At the PBE+D3(BJ) level, Sb substituting for Te (site 1 of 4) in W3MoSe4Te4 [Cm] (12.5% Sb) shows a lattice constant a of 27.34 Å, a unit cell dimension b of 3.371 Å, a c-axis lattice parameter of 5.846 Å, a mean distance between the dopant and its 3 nearest neighbours of 2.773 Å and a lattice volume change on a per-atom basis of -0.651 %. According to PBE, Na2MnCl4 [Pbam] has a lattice constant a of 6.967 Å, a unit cell dimension b of 12.05 Å, a c-axis lattice parameter of 3.872 Å, a crystallographic density Dx of 2.480 g/cc, a mean nearest-neighbour distance of 2.621 Å and a mean nearest-neighbour (NN) distance of manganese for a coordination number of 6 of 2.567 Å. Measurements on it find a = 6.93, b = 11.86, c = 3.86 Å (diffraction, on the paper's own axes) and a density of 2.54 g/cm³ (Sr2PbO4 type, single crystal, X-ray density). According to PBE, Co2NiSi6 [Immm] has a lattice constant a of 3.793 Å, a unit cell dimension b of 5.382 Å and a c-axis lattice parameter of 11.39 Å. According to PBE, the point defect Bi_Si in Mg2GeSiN4 [Pc] (1 out of 4) has a lattice constant a of 5.212 Å, a unit cell dimension b of 6.629 Å, a c-axis lattice parameter of 5.583 Å, a mean distance between the dopant and its 4 nearest neighbours of 2.215 Å and a lattice volume change on a per-atom basis of 5.480 %.